{"formula": "orthorhombic CrCo₃Rh₅", "sg": "Imm2", "xc": "r²SCAN", "remark": "doubtful: the cells may be in different spin or electronic states, so their differences needn't come from the stated change", "formation energy from the elements [eV/atom]": 0.06}
{"formula": "monoclinic Zr₂TiN₂", "sg": "C2/m", "xc": "r2SCAN+SOC", "remark": "doubtful: it includes the strain energy of another functional's geometry", "formation energy from the elements [eV/atom]": -1.65}
{"formula": "tetragonal HfZrNi₁₂Sb₂", "sg": "I4/mmm", "xc": "TM", "remark": "doubtful: it includes the strain energy of another functional's geometry", "formation energy from the elements [eV/atom]": -0.35}
{"formula": "Hf3W3C4Si2", "sg": "P3m1", "xc": "MS2", "remark": "doubtful: it includes the strain energy of another functional's geometry", "formation energy from the elements [eV/atom]": -0.32}
{"formula": "LuScTa2O8", "sg": "P2", "xc": "SevenNet-0 (machine-learned potential)", "formation energy from the elements [eV/atom]": -3.29}
{"formula": "monoclinic InNbO₄ (indium niobate)", "sg": "P2/c", "xc": "TM", "formation energy from the elements [eV/atom]": -2.37}
{"formula": "TiPd3", "sg": "I4/mmm", "xc": "r2SCAN+rVV10", "formation energy from the elements [eV/atom]": -0.63, "experimental value": "TiPd3 (P63/mmc): formation enthalpy = -260 kJ/mol"}
{"formula": "orthorhombic Al₂InGaP₃Sb", "sg": "Amm2", "xc": "vdW-DF3-opt1", "formation energy from the elements [eV/atom]": -0.36}
{"formula": "tetragonal CrCo₅Al₄", "sg": "P4/mmm", "xc": "MACE-MPA-0 (machine-learned potential)", "formation energy from the elements [eV/atom]": -0.43}
{"formula": "tetragonal PdCu₈", "sg": "I4/mmm", "xc": "optB86b-vdW", "remark": "doubtful: it includes the strain energy of another functional's geometry", "formation energy from the elements [eV/atom]": -0.04}
{"formula": "alpha-sodium carbonate", "xc": "GGA-PBEsol", "formation energy from the elements [eV/atom]": -1.77, "experimental value": "Na2CO3 (C2/m): formation enthalpy = -1133 kJ/mol (298 K)"}
{"formula": "W2TiVO8", "sg": "Imm2", "xc": "r²SCAN", "remark": "doubtful: it includes the strain energy of another functional's geometry", "formation energy from the elements [eV/atom]": -2.49}
{"formula": "ilmenite-type zinc metastannate", "xc": "MACE-MPA-0 (machine-learned potential)", "formation energy from the elements [eV/atom]": -1.67}
{"formula": "monoclinic Pb₄SSe₃", "sg": "P2₁/m", "xc": "WC", "remark": "doubtful: it includes the strain energy of another functional's geometry", "formation energy from the elements [eV/atom]": -0.53}
{"formula": "hexagonal TiPtGa", "sg": "P6₃/mmc", "xc": "r²SCAN", "formation energy from the elements [eV/atom]": -0.90}
{"formula": "tetragonal Ti₄FeRh", "sg": "P4/mmm", "xc": "BEEF-vdW", "remark": "doubtful: it includes the strain energy of another functional's geometry", "formation energy from the elements [eV/atom]": -0.41}
{"formula": "tetragonal Na₂LiPSe₄", "sg": "I-4", "xc": "AM05", "remark": "doubtful: it includes the strain energy of another functional's geometry", "formation energy from the elements [eV/atom]": -0.77}
{"formula": "Nb2Ru3Al", "sg": "P4/mmm", "xc": "r²SCAN", "formation energy from the elements [eV/atom]": -0.51}
{"formula": "orthorhombic TiCu₂Ag₂Al", "sg": "Amm2", "xc": "r²SCAN", "formation energy from the elements [eV/atom]": -0.08}
{"formula": "CaPtP", "sg": "P213", "xc": "r²SCAN", "formation energy from the elements [eV/atom]": -1.25}
{"formula": "Zr6C2N", "sg": "P42/mnm", "xc": "HSE", "remark": "doubtful: it includes the strain energy of another functional's geometry", "formation energy from the elements [eV/atom]": -0.93}
{"formula": "rhombohedral Fe₅Al₂", "sg": "R-3m", "xc": "PET-OMat-S (machine-learned potential)", "formation energy from the elements [eV/atom]": -0.22}
{"formula": "orthorhombic Co₃Cu₄", "sg": "Imm2", "xc": "PET-OMat-S (machine-learned potential)", "formation energy from the elements [eV/atom]": 0.12}
{"formula": "tetragonal Y₈Ti", "sg": "I4/mmm", "xc": "GGA-PBEsol", "formation energy from the elements [eV/atom]": 0.11}